First-principles data

Sn3S2Se4 [P3m1, No. 156] was studied in HSE06@PBE, where its calculated minimum vertical band gap equals 1.654 eV.
When unstrained SnS (orthorhombic, Pnma) is measured, the smallest direct gap is 1.3 eV (approximate). Within HSE06@PBE, SnS [Pnma, No. 62] (+1% uniaxial deformation along [001]) is found to have a calculated minimum vertical band gap of 1.243 eV.
Within r²SCAN, a sheet of ScSbSeTe2 is found to have a calculated minimum vertical band gap of 1.384 eV.
SnSi2O6 [C2, No. 5] (lattice fixed to that of TiSi2O6) was studied in LDA, where its calculated minimum vertical band gap equals 3.367 eV.
Within HSE06@PBE, MgGe2ZrO5 [P3m1] (+1.5% biaxial strain in the (0001) plane, other dimensions held) is found to have a calculated minimum vertical band gap of 2.660 eV.
Within HSE06, AlYO3 [P3m1, No. 156] (P = 4.5 GPa) is found to have a calculated minimum vertical band gap of 4.931 eV.
LiAgF4 [P2_1/c, No. 14] (+1.5% uniaxial deformation along [100]) was studied in PBE0@PBE, where its calculated minimum vertical band gap equals 4.529 eV.
PbSn5O6 [P4mm, No. 99] (ε_biax = +3% in the (001) plane) was studied in PBE0@PBE, where its calculated minimum vertical band gap equals 2.814 eV.
Sr3HfTi2O9 [P4/mmm, No. 123] (P = 7.5 GPa) was studied in GGA-PBE, where its calculated minimum vertical band gap equals 2.172 eV.
MgLiP [P-62m, No. 189] was studied in r²SCAN, where its calculated minimum vertical band gap equals 1.085 eV.
Within LDA, InAl2F9 [P4/mmm, No. 123] (P = 1.5 GPa) is found to have a calculated minimum vertical band gap of 5.026 eV.
Experimentally, Ga4As3P (alloy, F-43m) has a band gap of 1.72 eV (film, photoluminescence). Within PBE+D3+SOC, Ga4As3P [Cm, No. 8] (ε_biax = -3% in the (001) plane) is found to have a calculated minimum vertical band gap of 0.700 eV.
Ga6P5As [P3m1, No. 156] (ε_biax = +2% in the (0001) plane) was studied in HSE06@PBE, where its calculated minimum vertical band gap equals 1.357 eV.
smithsonite (ZnCO3) [R-3c, No. 167] was studied in GGA-PBE, where its calculated minimum vertical band gap equals 4.529 eV.
Experiment gives Ga0.6In0.4P (alloy, F-43m) a band gap of 1.85 eV (approximate, 30-35 nm film made by In ion implantation into GaP(111) and annealing). In2Ga3P5 [R3m, No. 160] (P = 4 GPa) was studied in PBEsol0, where its calculated minimum vertical band gap equals 2.416 eV.
ScSnSe2I [I-4m2, No. 119] was studied in GGA-PBEsol, where its calculated minimum vertical band gap equals 0.519 eV.